Calculated properties

Q: What does r2SCAN+SOC give for monoclinic SnCdS2 (space group C2/m)?
A: The cell volume per atom is 22.4 Å³/atom.

Q: What does hybrid DFT (HSE06) give for Cd2Al (space group Cmmm)?
A: The computed energy band gap is 0.00 eV.

Q: What does hybrid DFT (HSE06) give for tetragonal TaRbAs2 (space group I-42d) (with the lattice vectors of KTaAs2) (remark: without LO-TO splitting)?
A: The highest phonon wavenumber at q = 0 (without LO–TO splitting) is 315 cm^-1.

Task: estimate the hybrid DFT (HSE06) result for tetragonal ordered CdS0.6Te0.4 (space group I-4m2).
Answer: computed energy band gap 1.32 eV
As measured, CdS0.6Te0.4 (alloy) has an optical gap of 1.54 eV (film, direct allowed transition, Tauc plot).

Q: What does DFT (r2SCAN) give for ZnHg3S2Se2 (space group C2)?
A: The highest Gamma-point phonon wavenumber of the calculated cell is 286.8 cm^-1 and the ΔH_mix relative to Hg2SSe (I-42d) and Zn2SSe (I-42d) is 6.725 meV per atom.

Task: estimate the hybrid DFT (HSE06) result for tetragonal PdTa (space group P4/nmm).
Answer: density of states N(E) averaged over approximately EF ± 0.4 eV 0.398 states/eV per atom

Task: estimate the DFT (r2SCAN) result for delafossite PdCoO2 (space group R-3m) (remark: doubtful: two programs disagree under PBEsol).
Answer: c-axis Drude plasma frequency 0.266 eV and out-of-plane (c-axis) ρλ product 4624 10⁻¹⁶ Ω m²
Experiment gives it a plasma energy of 0.285 eV (along c, at room temperature, from a fit to reflectance spectra, on a single crystal).

Task: estimate the DFT (PBEsol) result for rhombohedral SnCoLa2 (space group R3m).
Answer: formation energy -0.33 eV atom⁻¹

Task: estimate the DFT (PBEsol) result for orthorhombic Al2MgO4 (space group Cmcm) (uniaxial [100] strain of +2.25%, laterally clamped).
Answer: static dielectric constant κ 17.1
In experiments on unstrained Al2MgO4 (spinel, Fd-3m), the static permittivity is 8 (single crystal, at 1 MHz).

Task: estimate the HSE06+D3(BJ) result for GeSn2S3Se3 (space group R3).
Answer: cell volume per atom 22.1 Å³/atom

Q: What does DFT (r2SCAN) give for Eu2Pd4AsP3 (space group Amm2)?
A: The lowest zone-center optical phonon frequency (negative if imaginary) is 70.77 cm^-1.

Task: estimate the DFT (r2SCAN) result for double perovskite ScBa2SbO6 (remark: without LO-TO splitting).
Answer: highest phonon wavenumber at q = 0 (without LO–TO splitting) 748 cm^-1

Task: estimate the DFT (PBEsol) result for tetragonal ZnBa3 (space group P4/mmm).
Answer: density of states N(E) averaged over approximately EF ± 0.4 eV 1.224 states/eV per atom and highest Gamma-point phonon wavenumber of the calculated cell 104.2 cm^-1

Task: estimate the GW (G₀W₀@HSE06) result for rhombohedral ordered Mg0.75Zn0.25S0.25Te0.75 (space group R3m).
Answer: computed energy band gap 3.09 eV

Q: What does rMS-RPBEl give for monoclinic ordered Ta0.5Nb0.5PtS3Se (space group Cm) (-4.5% (001) biaxial strain)?
A: The density of states N(E) averaged over approximately EF ± 0.4 eV is 0.367 states/eV per atom.

Q: What does MACE-MPA-0 (machine-learned potential) give for orthorhombic ordered Mg0.5Zn0.5O (space group Pmn2_1) (-0.8% (001) biaxial strain)?
A: The cell volume per atom is 12.7 Å³/atom.

Task: estimate the MS-PBEl result for cubic VRbF3 (space group Pm-3m).
Answer: total magnetic moment per atom 0.00 μ_B/atom

Q: What does DFT-LDA give for tetragonal SnMgBaSe4 (space group P4/nbm) (remark: doubtful: it includes the strain energy of another functional's geometry)?
A: The formation energy is -1.10 eV atom⁻¹.

Q: What does DFT (r2SCAN) give for tetragonal CdPtW (space group P4/nmm)?
A: The density of states N(E) averaged over approximately EF ± 0.2 eV is 0.419 states/eV per atom, the modulus of rigidity (Hill average) is 43.06 GPa, the VRH-averaged elastic modulus E is 118.5 GPa, the elastic stiffness c11 is 384.2 GPa, the elastic stiffness c12 is 81.34 GPa and the elastic stiffness c13 is 86.75 GPa.

Task: estimate the DFT (PBEsol) result for orthorhombic PbSnGe2 (space group Pmc2_1).
Answer: density of states N(E) averaged over approximately EF ± 0.2 eV 0.101 states/eV per atom, modulus of rigidity (Hill average) 24.87 GPa, VRH-averaged elastic modulus E 63.43 GPa, VRH Poisson's ratio 0.275, polycrystalline longitudinal sound velocity 3.506 km s⁻¹ and transverse acoustic velocity vT in polycrystalline form 1.953 km s⁻¹

Q: What does DFT-LDA give for YAu2Mg2 (space group I4/mmm)?
A: The computed energy band gap is 0.00 eV.

Task: estimate the DFT (PBEsol) result for hexagonal Hf2ScB6 (space group P6/mmm).
Answer: cell volume per atom 9.7 Å³/atom

Task: estimate the DFT (PBEsol) result for cubic SnPdRhHf (space group F-43m).
Answer: volumetric mass density 12.40 g/cm3, average nearest-neighbor distance 2.803 Å, unit cell dimension a 6.474 Å and ⟨d⟩ from the Pd site to its 8 NNs 2.803 Å

Task: estimate the DFT (PBEsol) result for Au3In2GaO6 (space group C2/m).
Answer: elastic-constant Debye temperature TD 287.2 K